Computed values

crystal  space group  system  functional  remark  result  experiment
HfSSe  -  nanosheet  DFT-PBEsol  -  lattice parameter along the a axis 3.649 Å; lattice constant b 6.311 Å; mean nearest-neighbor separation 2.561 Å; separation of the outermost nuclei along the surface normal 3.204 Å  -
tetragonal Co4BC  I422  spin-unpolarized  DFT-PBEsol  -  near-Fermi-level density of states (DOS, window half-width ≈ 0.2 eV) 1.642 states/eV per atom; relative energy (reference: run with ferromagnetic initial moments) 45.41 meV per Co atom  -
Co4GeSi3  R3  +1.5% biaxial strain in the (0001) plane  GFN1-xTB (tight binding)  -  E_strain 4.146 meV per atom; average in-plane stress (σxx + σyy)/2 (tensile > 0) 3.618 GPa  -
orthorhombic HfZr2TiO8  C222  +0.8% strain applied along the [001] axis  DFT-PBEsol  -  lowest zone-centre optic mode frequency (negative when imaginary) 94.12 cm-1  -
monoclinic CdZn2STe2  Cm  -  optB88-vdW  doubtful: it includes the strain energy of another functional's geometry  formation enthalpy -0.54 eV/atom  -
rhombohedral ScInO3  R32  R32-ordered, unlike-pair fraction 88%  MACE-MPA-0 (machine-learned potential)  -  formation enthalpy -2.68 eV/atom  -
monoclinic Hf4CN3  C2/m  -  DFT-PBE  -  volume 11.9 A^3/atom  -
trigonal InGaN2  P3m1  +1% (0001) biaxial strain  DFT-PBE  -  lowest zone-centre optic mode frequency (negative when imaginary) 107.6 cm-1  -
trigonal VTa2C3  P-3m1  -  DFT-r2SCAN  -  volume 10.5 A^3/atom  -
TiNiGeSi  Pmn21  -  DFT-PBE  -  lattice parameter along the a axis 3.873 Å; lattice constant b 5.661 Å; unit-cell parameter c 5.097 Å; ρ 6.161 g/cm^3; mean nearest-neighbor separation 2.434 Å; minimum distance from Si to its nearest neighbors 2.347 Å  -
InPS4  I-4  -  DFT-PBE  -  volume 26.2 A^3/atom  volume 23.87 Å³/atom (diffraction)
tetragonal NbTaAl6  P4/mmm  under 16 GPa  r2SCAN+SOC  -  calculated bandgap energy 0.00 eV  -